Volume: calculated and measured

Na2Zn3(SeO3)4 (C2/c): calculated: DFT-r2SCAN 14.2 Å³/atom; r2SCAN0 14.04 Å³/atom; DFT (LDA) 13.19 Å³/atom; DFT-HSE06 14.8 Å³/atom; PBE0 14.75 Å³/atom; MS2 14.28 Å³/atom; r2SCAN+rVV10 13.69 Å³/atom; DFT-PBE 15.33 Å³/atom | measured: 14.16 Å³/atom (293 K, diffraction)
SrMg2Sb2 (P-3m1): calculated: DFT-HSE06 30.28 Å³/atom; r2SCAN+rVV10 30.02 Å³/atom; PBEsol+D3(BJ) 28.6 Å³/atom; DFT-r2SCAN 30.39 Å³/atom; DFT-PBE 30.81 Å³/atom; DFT-PBEsol 29.7 Å³/atom; PET-OMAD-S (machine-learned potential) 29.52 Å³/atom; DFT (LDA) 28.52 Å³/atom | measured: 29.96 Å³/atom (diffraction)
LiMnPO4 (Pnma): calculated: RPBE 11.54 Å³/atom; DFT (LDA) 10.12 Å³/atom; PBE0 10.78 Å³/atom; DFT-PBEsol 10.6 Å³/atom; r2SCAN0 10.57 Å³/atom; DFT-r2SCAN 10.7 Å³/atom; DFT-PBE 11.04 Å³/atom; DFT-HSE06 10.79 Å³/atom | measured: 10.81 Å³/atom (diffraction)
C10H6N2O4S2 (P21/c): calculated: r2SCAN+rVV10 10.97 Å³/atom | measured: 11.78 Å³/atom (293 K, diffraction)
δ-TiH2: calculated: PBE0 6.99 Å³/atom; DFT-r2SCAN 7.13 Å³/atom; r2SCAN+rVV10 7.08 Å³/atom; vdW-DF3-opt2 7.09 Å³/atom; DFT-PBE 7.208 Å³/atom; DFT-PBEsol 6.983 Å³/atom; DFT (LDA) 6.824 Å³/atom; RPBE 7.36 Å³/atom | measured: 7.42 Å³/atom (diffraction)
TbSF (P4/nmm): calculated: DFT-PBE 16.63 Å³/atom; PBEsol+U 16.13 Å³/atom; SevenNet-0 (machine-learned potential) 16.59 Å³/atom; DFT-r2SCAN 16.32 Å³/atom; DFT-PBEsol 15.99 Å³/atom | measured: 16.55 Å³/atom (diffraction)
NiAu2F8 (P21/c): calculated: r2SCAN+U 13.79 Å³/atom | measured: 13.70 Å³/atom (diffraction)
C14H12CuN6O2S2 (P-1): calculated: r2SCAN+rVV10 11.11 Å³/atom | measured: 11.76 Å³/atom (296 K, diffraction)
K2Ge2Se5 (P21/m): calculated: DFT-PBE 34.63 Å³/atom; r2SCAN+rVV10 31.58 Å³/atom | measured: 32.08 Å³/atom (diffraction)
Mg2Zn11 (Pm-3): calculated: r2SCAN+rVV10 14.98 Å³/atom; DFT-r2SCAN 15.19 Å³/atom; DFT-PBEsol 15.02 Å³/atom | measured: 16.04 Å³/atom (diffraction)
CsTiBr3 (P63/mmc): calculated: DFT (LDA) 28.26 Å³/atom; r2SCAN+U+rVV10 32.26 Å³/atom; SevenNet-l3i5 (machine-learned potential) 32.99 Å³/atom; PET-OMat-S (machine-learned potential) 33.41 Å³/atom; DFT-PBE 33.2 Å³/atom; DFT-r2SCAN 32.81 Å³/atom; SevenNet-0 (machine-learned potential) 32.71 Å³/atom; DFT-PBEsol 29.93 Å³/atom | measured: 32.27 Å³/atom (diffraction)
Cd(C6H6PO2)Cl·H2O (C2/c): calculated: r2SCAN+rVV10 10.67 Å³/atom | measured: 11.03 Å³/atom (diffraction)
C12H12CdN12 (P-1): calculated: r2SCAN+rVV10 10.91 Å³/atom | measured: 11.64 Å³/atom (193 K, diffraction)
BaAg2S2 (P-3m1): calculated: DFT-HSE06 24.23 Å³/atom; DFT (LDA) 22.19 Å³/atom; WC 23.22 Å³/atom; vdW-DF-C09 23.01 Å³/atom; DFT-PBE 24.51 Å³/atom; AM05 23.02 Å³/atom; DFT-PBEsol 22.98 Å³/atom; DFT-r2SCAN 24.11 Å³/atom | measured: 23.97 Å³/atom (diffraction)
Yb3Pt4 (R-3): calculated: DFT-r2SCAN 19.91 Å³/atom | measured: 19.28 Å³/atom (diffraction)
BaNiF4 (Cmc21): calculated: DFT-r2SCAN 14.46 Å³/atom; B3LYP 15.28 Å³/atom; DFT (LDA) 13.31 Å³/atom; r2SCAN0 14.39 Å³/atom; DFT-HSE06 14.87 Å³/atom; PBE0 14.84 Å³/atom; DFT-PBEsol 14.26 Å³/atom; BLYP 15.73 Å³/atom | measured: 14.59 Å³/atom (296 K, diffraction)